According to GW (G0W0@PBE), 1T-HfSe2 (space group P-3m1) has a theoretical band gap of 1.0 eV. Experimentally, it has a band gap of 1.1 eV.

At the PBE+U level, orthorhombic NaLuMn₂O₆ (space group Pmn2₁) shows a net spin moment of 0.6 μ_B/atom.

At the PBE level, tetragonal In₃N₂As (space group I-4m2) shows a single-crystal elastic constant C33 of 100.7 GPa, a single-crystal elastic constant C44 of 36.73 GPa, a ν (Hill average) of 0.355, a H_V (empirical estimate) of 4.178 GPa, a longitudinal sound speed in the polycrystalline material of 4.445 km s⁻¹ and a v_t (polycrystal) of 2.108 km s⁻¹.

According to r2SCAN, monoclinic Co₂PtNiGe₈ (space group C2/m) has an enthalpy of formation of -0.1 eV per atom.

At the LAK level, La2MoN2O2 (space group P-6m2) (remark: doubtful: it includes the strain energy of another functional's geometry) shows an enthalpy of formation of -1.9 eV per atom.

According to PET-OMat-S (machine-learned potential), trigonal CoPd (space group P3m1) (+2.4% axial strain in the [0001] direction) has a V/N of 13 Å3/atom.

According to PBEsol, wolframite-type scandium tantalate ((001)-plane biaxial strain: -4.5%, cell clamped out of plane) has a theoretical band gap of 4.1 eV.

At the r2SCAN level, tetragonal ordered Ca₀.₅Ba₀.₅SnO₃ (space group P4/mmm) (using the CaPbSn₂O₆ cell parameters) shows an average nearest-neighbour interatomic distance of 2.180 angstrom and a mean distance between the barium site and the 12 closest atoms of 2.907 angstrom.

According to HSE06, TaNb2PO10 (space group Pm) has a theoretical E_g (direct) of 2.999 eV.

According to LDA, orthorhombic InB₇N₈ (space group Cmm2) (under 2 GPa) has a conduction-band effective mass of 0.80 m_0.

According to revTPSS, a nanosheet of ordered Hf₀.₅Ti₀.₅SSe has an electron affinity (EA) of 5.5 eV.

According to r2SCAN, monoclinic YScSi₂O₇ (space group C2) (+1.5% biaxial strain parallel to (001)) has a conduction-band effective mass of 2.10 m_0.

At the PBEsol level, 4H-zinc sulfide (space group P6₃mc) (+0.75% biaxial strain parallel to (0001)) shows an out-of-plane strain normal to (0001) of -0.488 %.

At the Tersoff (force field) level, trigonal ordered Si₀.₅Ge₀.₅ (space group P3m1) (-1.5% axial strain in the [1-100] direction) (remark: without LO-TO splitting) shows a highest Γ-point phonon frequency of 505 cm^-1. Measurements on Si0.5Ge0.5 (diamond-type random alloy, Fd-3m) find a highest zone-centre phonon of 490 cm⁻¹ (film, 300 K, Raman scattering).

At the PBE level, hexagonal LaCrP₃ (space group P6₃/mmc) shows a unit-cell parameter a of 5.966 angstrom and a unit cell dimension c of 5.736 angstrom.

According to MACE-MPA-0 (machine-learned potential), tetragonal ZrSi₂Ge₃ (space group I-4m2) has a frequency of the lowest Γ-point optical mode (negative values denote imaginary frequencies) of 41.09 cm^-1.